At the HSE06 level, the (11$\bar{2}$0) facet of Na$_3$I$_2$Br (P$\bar{6}$m2, hexagonal) (6.5 Å film) shows a computed band gap of 4.50 eV. According to HSE06@PBE, the (110) facet of thortveitite-type indium disilicate (10.4 Å film) has a computed band gap of 4.16 eV. At the HSE06 level, a (001) film of ZnSnSb2 (about 14 Å thick, with As for the outermost Sb) shows a computed band gap of 0.00 eV. According to HSE06@PBE, the (100) surface of ZrO2 (P42/nmc) (10.8 Å film) has a computed band gap of 5.38 eV. In experiments on bulk ZrO2 (tetragonal, P42/nmc), the band gap is 5.8 eV. At the r2SCAN+D3(BJ) level, SbGaSe$_2$Te (C2/m, monoclinic) shows a computed band gap of 0.00 eV. According to r2SCAN+D3(BJ)-ATM, a free-standing 2D crystal of YLuCl$_6$ (C2, monoclinic) (2 layers) has a computed band gap of 5.45 eV. At the PBEsol level, the (110) facet of TiMnGa$_2$ (Pmmm, orthorhombic) (4.4 Å film) shows a computed band gap of 0.00 eV. At the SCAN level, HfTa$_2$Ge$_4$Si$_2$ (P2, monoclinic) shows a computed band gap of 0.00 eV. At the PBE+D4 level, the (11$\bar{2}$0) facet of Al$_2$GaNP$_2$ (P3m1, trigonal) (3.6 Å film) shows a computed band gap of 1.85 eV. According to HSE06@PBE, the (010) surface of LiBO2 (P21/c) (6.6 Å film) has a computed band gap of 6.86 eV. Experimentally, bulk LiBO2 (P21/c) has an optical gap of 7.56 eV (vacuum-UV transmission cutoff). At the PBEsol level, the (100) surface of Ag3Sb (Pmmn) (7.2 Å film) shows a computed band gap of 0.00 eV. As measured, bulk Ag3Sb (phase not stated) has a band gap of 0 eV (metallic, no gap). According to HSE06@PBE, the (010) surface of monoclinic HfO2 (P21/c) (7.8 Å film) has a computed band gap of 3.40 eV. In the lab, bulk HfO2 (monoclinic, P21/c) shows a band gap of 6.0 eV (approximate). At the PBEsol level, ordered TaNSe$_{0.75}$S$_{0.25}$ (I4mm, tetragonal) shows a computed band gap of 0.00 eV. According to r2SCAN, the (110) facet of gamma-cuprous bromide (F$\bar{4}$3m, cubic) (4.0 Å film) has a computed band gap of 1.79 eV. Measurements on bulk CuBr (cubic, F-43m) find a band gap of 2.94 eV (293 K). At the PBE0 level, ordered Hf$_{0.25}$Ti$_{0.75}$O$_2$ (C2/m, monoclinic) shows a computed band gap of 4.25 eV. According to HSE06, FeSi-type osmium monosilicide has a computed band gap of 1.16 eV. In experiments on it, the band gap is 0.34 eV (cubic FeSi type, 300 K).